Calculated properties

[HSE06] beta-C2NiO4, neutral nickel-site vacancy, 28-atom host supercell (remark: not the ground state): calculated largest E_g near the Fermi energy = 1.515 eV, calculated occupied-unoccupied gap = 0.333 eV, total magnetic moment per cell = 4 Bohr magnetons, largest local magnetic moment (spin contribution) = 1.578 Bohr magnetons
[HSE06] Ba3Y4O9 (R3), Au substituting for Y (site 4 of 4), 25% Au (remark: doubtful): calculated largest E_g near the Fermi energy = 2.204 eV; vs expt.: undoped Ba3Y4O9 (R3): band gap 5.59 eV (powder, diffuse reflectance)
[evGW0@r2SCAN] chalcopyrite ZnGeP2 (I-42d), Se substituting for Ge, 10% Se: calculated largest E_g near the Fermi energy = 0.942 eV, calculated occupied-unoccupied gap = 0.942 eV; vs expt.: undoped ZnGeP2 (I-42d): band gap 2.05 eV (experimental pseudodirect gap quoted from Landolt-Börnstein)
[HSE06] Au2Bi2K3Na (Pm), silver replacing gold, doped with 12.5% silver: calculated largest E_g near the Fermi energy = 1.081 eV, calculated occupied-unoccupied gap = 1.081 eV
[r²SCAN] F4PdSr (I4/mcm), lead replacing strontium, 1 of 4 replaced: calculated largest E_g near the Fermi energy = 2.280 eV, calculated occupied-unoccupied gap = 1.684 eV
[PBEsol] stannite CdCu2SnTe4: calculated largest E_g near the Fermi energy = 0.356 eV, calculated occupied-unoccupied gap = 0.000 eV
[HSE12] Al4As7Ga3 (Imm2): calculated largest E_g near the Fermi energy = 2.277 eV, calculated occupied-unoccupied gap = 2.277 eV
[HSE12] Mo4S7Te (P3m1): calculated largest E_g near the Fermi energy = 0.712 eV, calculated occupied-unoccupied gap = 0.712 eV
[HSE06] NaLiBa2H6 (P4/mmm), neutral Na-on-Li antisite, 40-atom cell: calculated largest E_g near the Fermi energy = 3.098 eV, calculated occupied-unoccupied gap = 3.098 eV
[SCAN+rVV10] AsHRb2Zn (P21/m): calculated largest E_g near the Fermi energy = 1.842 eV, calculated occupied-unoccupied gap = 1.842 eV
[HSE06] S3Sc2 (P-1): calculated largest E_g near the Fermi energy = 2.245 eV, calculated occupied-unoccupied gap = 2.245 eV; vs expt.: S3Sc2 (Fddd): band gap 2.8 eV
[HSE06] GeO8Zr3 (I-42m), silver replacing germanium, 1 of 4 replaced: calculated largest E_g near the Fermi energy = 2.509 eV, calculated occupied-unoccupied gap = 2.233 eV, total magnetic moment per cell = 1 Bohr magnetons, largest local magnetic moment (spin contribution) = 0.597 Bohr magnetons